{"compound": "AgCuIn2Te4", "space_group": "I-42m", "system": "-1% (001) biaxial strain", "method": "LDA", "average volume per atom [Å³/atom]": 30.3}
{"compound": "SrAsH", "space_group": "P2_1/m", "system": "+1.6% (010) biaxial strain", "method": "rVV10+SOC", "E_strain [meV atom⁻¹]": 2.308, "avg. in-plane stress (+ = tension) [GPa]": 0.998}
{"compound": "Ba2SrLa3N3O3", "space_group": "Cm", "method": "r2SCAN+D3(BJ)", "static dielectric constant": 47.1}
{"compound": "MnPtO4", "space_group": "I4_1md", "method": "r2SCAN", "net magnetic moment μ [μB per atom]": 0.00}
{"compound": "ordered Ga0.5Al0.5N", "space_group": "Pmm2", "method": "r2SCAN", "density ρ [g/cm^3]": 4.752, "mean NN distance [Å]": 1.906, "length of lattice vector a [Å]": 3.135, "unit-cell parameter b [Å]": 9.410, "unit-cell parameter c [Å]": 4.432, "mean bond length between the N site and its 4 nearest neighbours [Å]": 1.920}
{"compound": "ordered InSe2.5S0.5", "space_group": "P1", "method": "optB86b-vdW", "remark": "doubtful: it includes the strain energy of another functional's geometry", "enthalpy of formation [eV per atom]": -0.27}
{"compound": "PoGa2S4", "space_group": "I4/m", "method": "r2SCAN", "lowest q = 0 optical phonon frequency ν_opt (minus sign if imaginary) [cm-1]": 94.30, "mean electronic dielectric constant ε∞": 6.594, "n∞ (orientational average)": 2.568, "linear birefringence (e-ray index minus o-ray index)": -0.357}
{"compound": "In2Al3AsP4", "space_group": "R3m", "method": "HSE06", "remark": "without LO-TO splitting", "maximum zone-center phonon frequency (no LO-TO splitting) [cm-1]": 467}
{"compound": "PbGe3", "space_group": "Cmcm", "system": "cell parameters taken from SnGe3", "method": "PBEsol", "theoretical electronic band gap [eV]": 0.00}
{"compound": "IrRhZn4Si2", "space_group": "P-6m2", "method": "mBEEF", "average volume per atom [Å³/atom]": 14.5}
{"compound": "La2YNi2", "space_group": "Cmmm", "method": "r2SCAN+rVV10", "average volume per atom [Å³/atom]": 24.6}
{"compound": "As2Se3", "space_group": "C2/m", "method": "r2SCAN+D3(BJ)", "length of lattice vector a [Å]": 13.64, "unit-cell parameter b [Å]": 3.730, "unit-cell parameter c [Å]": 9.489, "density ρ [g/cm^3]": 5.338, "mean NN distance [Å]": 2.480, "conventional-cell β [degrees]": 94.89, "experiment": "a = 13.37, b = 3.73, c = 9.31 Å (powder, diffraction, on the paper's own axes); As2Se3 (amorphous, glass): density = 4.64 g/cm³"}
{"compound": "zinc-blende gallium antimonide", "system": "+2.4% (111) biaxial strain", "method": "PET-OMat-S (machine-learned potential)", "E_strain [meV atom⁻¹]": 10.47, "avg. in-plane stress (+ = tension) [GPa]": 2.173}
{"compound": "TaPd2", "space_group": "Cmcm", "method": "PBEsol+DMFT", "long-time d-shell moment in the paramagnet (maximum over sites) [μ_B]": 0.011, "max. d-shell μ_inst [μ_B]": 0.815, "quasiparticle mass enhancement factor m*/mb": 1.013}
{"compound": "MgCdZn4Se4STe", "space_group": "P1", "method": "PET-OMAD-S+D3(BJ) (machine-learned potential)", "compression modulus [GPa]": 61}
{"compound": "La2AsSe", "space_group": "P4/mmm", "method": "N12", "remark": "without LO-TO splitting", "maximum zone-center phonon frequency (no LO-TO splitting) [cm-1]": 171}
{"compound": "CaMgSeS", "space_group": "Amm2", "method": "HSE06", "average distance between Se and its 5 nearest neighbours [Å]": 2.767}
{"compound": "Rb2CaThTe4", "space_group": "P2/m", "method": "MACE-MPA-0 (machine-learned potential)", "average volume per atom [Å³/atom]": 40.3}
{"compound": "RbAgSi2", "space_group": "P4/mmm", "method": "HSE06", "theoretical electronic band gap [eV]": 1.09}
{"compound": "TiCo5", "space_group": "Cmmm", "system": "cell parameters taken from TiIr5", "method": "PET-OMat-S (machine-learned potential)", "remark": "without LO-TO splitting", "maximum zone-center phonon frequency (no LO-TO splitting) [cm-1]": 155}
{"compound": "TiTaMnNi", "space_group": "F-43m", "system": "+0.5% (001) biaxial strain", "method": "HSE06", "remark": "without LO-TO splitting", "maximum zone-center phonon frequency (no LO-TO splitting) [cm-1]": 268}
{"compound": "KZn2BO3Cl2", "space_group": "R32", "method": "r2SCAN", "average volume per atom [Å³/atom]": 20.7}
{"compound": "magnetite (ferroferric oxide)", "system": "external pressure of 10 GPa", "method": "r2SCAN", "average volume per atom [Å³/atom]": 10.3, "experiment": "Fe3O4 (Fd-3m) at ambient pressure: volume = 10.60 Å³/atom (298 K, diffraction)"}
{"compound": "HfRuIBr5", "space_group": "Cm", "method": "PET-MAD-S 1.6+D3(BJ) (machine-learned potential)", "GH [GPa]": 10.86, "Hill-averaged Young's modulus [GPa]": 26.81, "max. Γ phonon freq. (computed cell) [cm-1]": 232.0, "Poisson's ratio νH in the Hill approximation": 0.235}
{"compound": "Ti2NbAl9", "space_group": "Fmmm", "method": "BEEF-vdW", "average volume per atom [Å³/atom]": 15.9}
{"compound": "MgHgZnSe3", "space_group": "P3m1", "system": "-1% (11-20) biaxial strain", "method": "Hartree-Fock", "E_strain [meV atom⁻¹]": 1.734, "avg. in-plane stress (+ = tension) [GPa]": -0.975}
{"compound": "NiGaSn", "space_group": "F-43m", "method": "r2SCAN", "length of lattice vector a [Å]": 5.910, "density ρ [g/cm^3]": 7.953, "mean NN distance [Å]": 2.559}
{"compound": "LaAsO4 (lanthanum arsenate)", "space_group": "I4_1/amd", "method": "PET-OMAD-S (machine-learned potential)", "average κL at 300 K [W/m·K]": 3.717, "κL perpendicular to c at 300 K [W/m·K]": 2.938, "c-axis κ_lat at 300 K [W/m·K]": 5.277, "Tr(κL)/3 at 300 K with zero isotopic mass variance [W/m·K]": 3.722}
{"compound": "ε-Fe2N-type tungsten semicarbide", "method": "HSE06", "remark": "doubtful: it includes the strain energy of another functional's geometry", "enthalpy of formation [eV per atom]": -0.01, "experiment": "W2C (hexagonal): formation enthalpy = -26.4 kJ/mol (298 K)"}
{"compound": "Al7As5Sb2", "space_group": "R3m", "method": "vdW-DF3-opt2", "remark": "doubtful", "effective mass of electrons [mₑ]": 0.34}
{"compound": "W3VN4", "space_group": "P3m1", "method": "PET-OMat-S (machine-learned potential)", "elastic constant C44 [GPa]": 32.42, "Poisson's ratio νH in the Hill approximation": 0.406, "polycrystalline longitudinal sound velocity [km s⁻¹]": 5.496, "transverse wave speed cT in a polycrystalline solid [km s⁻¹]": 2.185, "θD^el [K]": 325.2}
{"compound": "InGaAl6N8", "space_group": "P3m1", "method": "GW (G0W0@r2SCAN)", "theoretical minimum direct band gap [eV]": 2.581}